Calculated properties

| compound | symmetry | system | theory | remark | computed smallest direct gap [eV] | experimental value |
|---|---|---|---|---|---|---|
| Zn2HfSiO6 | R3 | - | PBE0@PBE | - | 5.908 | - |
| LiNbO3-type magnesium metasilicate | - | uniaxial strain ε = -1.6% along [1-100] | HSE06@PBE | - | 7.616 | unstrained MgSiO3 (enstatite, Pbca): band gap 8.8 eV (300 K, normal-incidence specular reflectance) |
| NaBiSSe | R3m | - | GW (G0W0 from PBE) | - | 2.073 | - |
| V2O5 | Pmmn | -1% uniaxial strain along [100] | DFT (LDA) | - | 1.898 | unstrained V2O5 (Pmmn): smallest direct gap 2.3 eV (powder, diffuse reflectance) |
| InAlO3 | R3m | -2.25% biaxial strain parallel to (10-10) | r2SCAN+rVV10 | - | 2.975 | - |
| Sn4S5Se3 | Cm | -0.5% biaxial strain parallel to (001) | DFT-PBEsol | - | 0.436 | unstrained SnS1.25Se0.75 (alloy, P-3m1): optical gap 1.71 eV (300 K, piezoreflectance) |
| GeTiO4 | Pmmm | on the lattice of GeSiO4 | DFT-PBEsol | - | 1.786 | - |
| Sn2Pt2S7Se | P3m1 | -2.25% biaxial strain parallel to (0001) | HSE06@PBE | doubtful: the step to a band edge, which was taken from another method's bands, may not hold here | 2.086 | - |
| Tl6VNbO8 | Amm2 | - | DFT-PBE | - | 2.232 | - |
| boron nitride | P6_3/mmc | relaxed from the NiAs structure type | GW (G0W0 from PBE) | - | 5.869 | BN (hexagonal (h-BN), P63/mmc): smallest direct gap 6.4 eV (film, 300 K, photocurrent spectroscopy) |
| AgI | Fm-3m | - | HSE06@PBE | - | 3.800 | AgI (wurtzite, P63mc): band gap 2.8 eV (300 K) |
| InGaPAs | P3m1 | +1% biaxial strain parallel to (11-20) | GW (G0W0 from PBEsol) | - | 0.845 | - |
| SiGeO4 | P1 | pressurized to 2 GPa | DFT (r2SCAN) | - | 5.167 | - |
| AlB3N4 | Pmm2 | pressurized to 2 GPa | PBE+D3(BJ) | - | 2.699 | - |
| CaMg2Bi2 | P-3m1 | - | DFT (r2SCAN) | - | 1.140 | - |
| GeSi7 | Pm | - | HSEsol | - | 0.905 | - |
| rutile SnO2 | P42/mnm | +3% biaxial strain in the (001) plane, other dimensions held | AM05+SOC | - | 0.488 | unstrained SnO2 (tetragonal, P42/mnm): band gap 3.6 eV |
| Pb2ScTaO6 | Pmm2 | - | GW (G0W0 from PBE) | - | 3.431 | - |
| magnesite (MgCO3) | R-3c | - | optB88-vdW | - | 5.456 | - |
| matlockite-type SrFCl | - | - | DFT-PBEsol | - | 5.729 | - |
| rock-salt CdS | Fm-3m | - | DFT-PBE | - | 1.537 | CdS (P63mc): band gap 2.4 eV (bulk) |
| wurtzite aluminium nitride | - | - | hybrid DFT (HSE06) | - | 5.598 | band gap 6.2 eV (2H, direct) |
| cubic PbHfO3 | Pm-3m | - | DFT-PBEsol | - | 2.378 | PbHfO3 (perovskite, Pbam): band gap 3.4 eV (optical measurement) |
| hexagonal gallium(III) phosphide | - | ε = +1.5% along [1-100], all other strain components zero | GW (G0W0 from PBE) | - | 1.980 | GaP (P63mc): band gap 2.19 eV (nanostructure, film, 10 K, photoluminescence excitation) |